[PBE+D3(BJ)] 1T-stannic selenide, [1-100] axis strained uniaxially by +1.5% (remark: without LO-TO splitting): highest zone-center phonon = 237 cm-1
[GGA-PBEsol] B2 ruthenium monoaluminide (Pm-3m, No. 221), under biaxial strain of +2% in the (001) plane, other dimensions fixed (remark: without LO-TO splitting): highest zone-center phonon = 299 cm-1
[PET-OMat-S (machine-learned potential)] WSeTe, 2D form, ε_biax = +0.5% in plane (remark: without LO-TO splitting): highest zone-center phonon = 274 cm-1
[PET-OMat-S (machine-learned potential)] Pt3Zn3As2 (Pmm2, No. 25) (remark: without LO-TO splitting): highest zone-center phonon = 200 cm-1
[GGA-PBEsol] rock-salt zinc monoxide (Fm-3m, No. 225), +2% uniaxial deformation along [110], cell otherwise fixed (remark: without LO-TO splitting): highest zone-center phonon = 240 cm-1 [measured: unstrained ZnO (P63mc): highest zone-centre phonon 551.7 cm⁻¹ (single crystal, 10 K, inelastic neutron scattering)]
[GGA-PBE] BaMnPBi (I4/mmm, No. 139) (remark: without LO-TO splitting): highest zone-center phonon = 246 cm-1
[PET-OMat-S (machine-learned potential)] As4Ga3AlN8 (P3m1, No. 156) (remark: without LO-TO splitting): highest zone-center phonon = 696 cm-1
[PET-OMat-S (machine-learned potential)] zirconium monosilicide (Cmmm, No. 65), constrained to the TiSi lattice (remark: without LO-TO splitting): highest zone-center phonon = 444 cm-1